Lattice constant c: calculated and measured

Cs4CdNi3F12 (R-3m): expt.: 30 Å (diffraction) | calculated: DFT (r2SCAN) 29.95 Å; PBE+U 30.44 Å
gamma-SrRh2As2: expt.: 11.431 Å (single crystal, single-crystal X-ray diffraction) | calculated: DFT (r2SCAN) 12.19 Å
BaSiF6 (R-3m): expt.: 7.01 Å (298 K, X-ray powder diffraction); 7.015 Å (diffraction); 7.01 Å (TlSbF6 type); 7.02 Å (180 K) | calculated: DFT (r2SCAN) 6.979 Å; hybrid DFT (HSE06) 7.018 Å
tetragonal FeS: expt.: 5.03 Å (mackinawite); 5.031 Å (PbO structure) | calculated: rVV10 5.021 Å